DFT results

RuGa$_{2}$ (Fddd) by MS2 → volume 14 Å³/atom
HfSe$_{2}$ (R$\bar{3}$m), at p = 1 GPa by PET-OMat-S+D3(BJ) (machine-learned potential) → volume 24 Å³/atom
In$_{2}$Al$_{5}$As$_{4}$P$_{3}$ (R3m) by PET-MAD-S 1.6 (machine-learned potential) → volume 23 Å³/atom
MoGeAs (P4/nmm) by MACE-MPA-0 (machine-learned potential) → volume 17 Å³/atom
Mg3Zn3Y4Mn2 (I4/mmm) by HISS → volume 23 Å³/atom
SnSe$_{2}$ (R3m) by optPBE-vdW → volume 26 Å³/atom; vs lab value: SnSe2 (P-3m1): volume 25.64 Å³/atom (diffraction)
gamma-TiCu (P4/nmm), -2.4% biaxial strain in the (100) plane by optB88-vdW → volume 14 Å³/atom; vs lab value: unstrained TiCu (P4/nmm): volume 14.22 Å³/atom (diffraction)
B2 MnRh, (110) in-plane biaxial strain of +1.6% by HSEsol → volume 14 Å³/atom; vs lab value: unstrained MnRh (Pm-3m): volume 14.10 Å³/atom (diffraction)
Ca3In2As4 (C2/m) by r2SCAN+D3(BJ) → volume 27 Å³/atom
KBiO$_{2}$ (C2/c), (010) in-plane biaxial strain of +2% by r²SCAN → volume 19 Å³/atom; vs lab value: unstrained KBiO2 (C2/c): volume 18.92 Å³/atom (diffraction)
Sc$_{10}$CuAu (I4/mmm) by PET-OMat-S (machine-learned potential) → volume 23 Å³/atom
SiGe (Cm), at p = 3 GPa by PET-OMAD-S (machine-learned potential) → volume 20 Å³/atom